Simulation summary

Mg7Se6Te (R3m, no. 160) was studied in HSE06, where its calculated band gap equals 2.35 eV.
AgPtCa6 (Amm2, no. 38) (+2.25% [010] uniaxial strain) was studied in HSE12+SOC, where its calculated band gap equals 0.00 eV.
Within r2SCAN, CdTl2F4 (I4/mmm, no. 139) (same cell size and shape as Tl2ZnF4) is found to have a calculated band gap of 3.47 eV.
Lu3ScN2O3 (Cm) was studied in r2SCAN+D3(BJ)-ATM, where its calculated band gap equals 2.36 eV.
Sr3SbBr3 (Pm-3m, no. 221) (same cell size and shape as Sr3AsBr3) was studied in HSE06, where its calculated band gap equals 2.04 eV.
Within LDA, SnMgS2 (R-3m, no. 166) (at p = 2 GPa) is found to have a calculated band gap of 0.00 eV.
NaK2H2F (Cm, no. 8) was studied in HSE06, where its calculated band gap equals 4.38 eV.
HfN (P63/mmc) (on the lattice of NbN) was studied in PBEsol, where its calculated band gap equals 0.00 eV. In experiments on unstrained HfN (Fm-3m), the band gap is 0 eV (a metal, no gap).
Within HSE06, LaBaNO (Cm, no. 8) is found to have a calculated band gap of 1.95 eV.
Hg3SSeTe (Imm2, no. 44) was studied in PBEsol, where its calculated band gap equals 0.00 eV.
AlIn2ScN4 (I-4, no. 82) was studied in HSE06, where its calculated band gap equals 2.78 eV.
Within r2SCAN+SOC, Ag3CuAl4 (P4/mmm) is found to have a calculated band gap of 0.00 eV.
Mn2CoAl (P4mm) was studied in PBEsol+SOC, where its calculated band gap equals 0.00 eV.
SrCdOSe (P63mc) (on the lattice of BaCdOSe) was studied in r2SCAN+rVV10, where its calculated band gap equals 1.78 eV.
LiYAuAl (F-43m) was studied in PBEsol, where its calculated band gap equals 0.31 eV.
Within PBEsol+DMFT, RhTa5 (Cmmm, no. 65) is found to have a calculated band gap of 0.00 eV.
Hf2CrIn (P4/mmm) (+2.4% uniaxial strain along [100]) was studied in r2SCAN+rVV10, where its calculated band gap equals 0.00 eV.
hexagonal MgCsCl3 (P63/mmc, no. 194) was studied in HSE06, where its calculated band gap equals 6.58 eV. Experimentally, MgCsCl3 (P63/mmc) has a band gap of 8.5 eV.
Within HSE06, VNbTaN3 (Cm, no. 8) is found to have a calculated band gap of 0.00 eV.
Within HSE06, Si5C (Imm2) (remark: doubtful) is found to have a calculated band gap of 0.22 eV.
Au3VSe4 (P-43m) (-0.75% biaxial strain in the (110) plane) was studied in DSH, where its calculated band gap equals 1.55 eV.
NaBeP (P63/mmc) was studied in PBEsol, where its calculated band gap equals 1.34 eV.
Within GW (G₀W₀@PBEsol), K2GeCl6 (I4/m, no. 87) (sheared by +4.5% between the [100] and [001] axes) is found to have a calculated band gap of 4.61 eV.
Within vdW-DF3-opt2, ZnPdYGe2 (I-4m2, no. 119) is found to have a calculated band gap of 0.00 eV.